ordered W$_{0.5}$Mo$_{0.5}$SeTe (P3m1, no. 156), Sb-on-Te substitution (next to 3 Mo), 1-in-8 replacement
functional: PBE+D3(BJ)
unit-cell edge length a: 3.382 Å
unit-cell parameter c: 13.12 Å
avg. dopant–NN distance (3 neighbors): 2.768 Å
relative change in volume per atom: -0.847 %

YTaSe₆ (Pm), freestanding sheet, 1L nanosheet
functional: PBE+D3(BJ)
mean NN distance: 2.597 Å
thickness d from the bottommost to the topmost atom: 6.825 Å
unit-cell edge length a: 3.608 Å
b lattice parameter: 5.270 Å

Cd2Hg2Zn4P4Br3Cl (Fmm2)
functional: HSE03
computed electronic band gap: 1.98 eV

TiRe(010) (Cmmm, no. 65), 18.2-Å-thick slab
functional: PBE
density of states within about 0.2 eV of the Fermi energy: 1.150 states/eV per atom

ordered PtGe$_{0.5}$Si$_{0.5}$(010) (P2$_{1}$/m, no. 11), 3.7-Å-thick slab
functional: PBEsol
electron work function: 4.91 eV

CoCuAl(110) (F-43m, no. 216), 3.9-Å-thick slab
functional: PBEsol
magnetization M: 0.24 μB/atom

CuO(101) (P4$_{2}$/mmc, no. 131), 5.0-Å-thick slab
functional: PBEsol
specific surface energy: 0.64 J m-2

L12 Ni3Fe (Pm-3m), (111) surface, 10.2 Å film
functional: WC
magnetization M: 1.23 μB/atom

ZrTa$_{4}$C$_{5}$ (R-3m, no. 166), Cl-on-C substitution (site 2 of 3), 1-in-20 replacement
functional: r2SCAN+SOC
remark: doubtful: it includes the strain energy of another functional's geometry
energy of substitution: 2.35 eV

AgNiCuAl(110) (P4mm, no. 99), 4.1-Å-thick slab
functional: PBEsol
specific surface energy: 1.50 J m-2

GaP (I-4m2, no. 119), Zn-on-Ga substitution, 6.25% Zn doping, +1.5% biaxial strain in the (001) plane
functional: PBEsol
unit-cell edge length a: 3.901 Å
unit-cell parameter c: 5.345 Å
avg. dopant–NN distance (4 neighbors): 2.348 Å
relative change in volume per atom: -0.306 %

In2MnFeO6 (P-6m2), neutral O vacancy (next to 3 Fe), 30-atom cell
functional: PBEsol
density of states within about 0.4 eV of the Fermi energy: 0.315 states/eV per atom
spin polarisation near the Fermi level: -32.95 %
net spin magnetic moment per cell: 19.7 μB
maximum local spin moment: 3.445 μB

CdIrO$_{3}$ (Cmcm, no. 63)
functional: PBE
ΔE$_{f}$: -0.77 eV atom⁻¹

HfZrTi2N4 (R-3m), (11-20) surface, 6.3 Å film
functional: PBEsol
density of states within about 0.2 eV of the Fermi energy: 0.537 states/eV per atom

HfTi$_{2}$N$_{3}$ (Immm, no. 71)
functional: PBEsol
density of states within about 0.4 eV of the Fermi energy: 0.399 states/eV per atom
polycrystalline shear modulus in the Voigt-Reuss-Hill approximation: 181.5 GPa
E$_{VRH}$: 449.7 GPa
maximum zone-centre vibrational frequency of the computational cell: 593.0 cm^-1
isotropically averaged Drude plasma energy: 7.147 eV
direction-averaged ρλ: 7.091 10⁻¹⁶ Ω m²

NbVO$_{5}$ (Cc, no. 9), neutral Nb vacancy, relative to the pure elements, supercell of 28 atoms
functional: PBE
remark: doubtful
ΔE$_{f}$: 16.91 eV

ZnSe, (11-20)-oriented film, with a thickness of about 8 Å
functional: LDA
ionisation energy: 6.21 eV

WS$_{2}$ (P6$_{3}$/mmc, no. 194), 2D sheet, layer count 2
functional: PBE+D3(BJ)
electron band mass: 0.60 m_e

MoPt$_{2}$Si$_{3}$ (Pmc2$_{1}$, no. 26)
functional: PBEsol
unit-cell edge length a: 3.495 Å
b lattice parameter: 9.150 Å
unit-cell parameter c: 5.471 Å
experiment: a = 3.484, b = 9.151, c = 5.482 Å (293 K, diffraction, on the paper's own axes)

rock-salt MnO (Fm-3m), (001) surface, 10.8 Å film
functional: optB88-vdW
remark: not the ground state
magnetization M: 2.41 μB/atom

CuGa$_{2}$SiN$_{4}$ (P-6m2, no. 187)
functional: PET-OMAD-S (machine-learned potential)
remark: without LO-TO splitting
top zone-centre optical mode: 684 cm^-1

CaAg(001) (Cmcm, no. 63), 11.7-Å-thick slab
functional: PBE
electron work function: 3.11 eV

GaAs, (10-10)-oriented film, approx. thickness 10 Å, Sb instead of the outermost As
functional: HSE06@PBE
remark: doubtful: the step to a band edge, which was taken from another method's bands, may not hold here
computed E$_{g}$ (direct): 1.034 eV

beta-GaS, 2D sheet, layer count 3
functional: PBE+D3(BJ)
electron band mass: 0.51 m_e

ordered W$_{0.25}$Mo$_{0.75}$S$_{0.5}$Se$_{1.5}$ (P3m1, no. 156), neutral Se self-interstitial, relative to the pure elements, supercell of 36 atoms
functional: PBE+D3(BJ)
ΔE$_{f}$: 2.51 eV

ordered SnS$_{1.75}$Se$_{0.25}$ (Pm, no. 6), 2D sheet, layer count 2
functional: PBE+D3(BJ)
cleaving energy: 0.35 J m-2

K$_{4}$Sb$_{3}$ (Cmcm, no. 63)
functional: PBE+D3(BJ)
remark: doubtful: it includes the strain energy of another functional's geometry
ΔE$_{f}$: -0.41 eV atom⁻¹

TiSnSe$_{4}$ (Pmn2$_{1}$, no. 31), 2D sheet, layer count 2
functional: rVV10
mean NN distance: 2.626 Å
thickness d from the bottommost to the topmost atom: 9.394 Å
average spacing between neighboring layers: 6.183 Å

ordered In$_{0.5}$GaAl$_{0.5}$O$_{3}$ (R3, no. 146)
functional: PBEsol
electron band mass: 0.24 m_e

GaAlO$_{3}$(11-20) (R-3, no. 148), 9.9-Å-thick slab
functional: HSE06@PBE
computed E$_{g}$ (direct): 3.884 eV
experiment: GaAlO3 (alloy, R-3c): band gap = 6.45 eV (film, XPS energy-loss onset)

Mn2CoAu (P4/mmm), (110) surface, 4.2 Å film
functional: PBE
remark: not the ground state
magnetization M: 2.31 μB/atom

Ga$_{2}$AlP$_{2}$As (P3m1, no. 156), Si-on-P substitution (next to 3 Al and 1 Ga), 1-in-8 replacement
functional: MACE-MPA-0 (machine-learned potential)
energy of substitution: 1.67 eV